Simulation summary

- MgPdPtIn (F-43m): DFT (r2SCAN) volume per atom 17 Å³ per atom
- Y4GaPSe2 (P2/m): DFT (r2SCAN) volume per atom 24 Å³ per atom
- Mo3CoB3 (Cmcm): DFT (r2SCAN) volume per atom 10 Å³ per atom
- PbSe (P63/mmc): r2SCAN+rVV10 volume per atom 35 Å³ per atom [experimental value: PbSe (Fm-3m): volume 28.67 Å³/atom (298 K, diffraction)]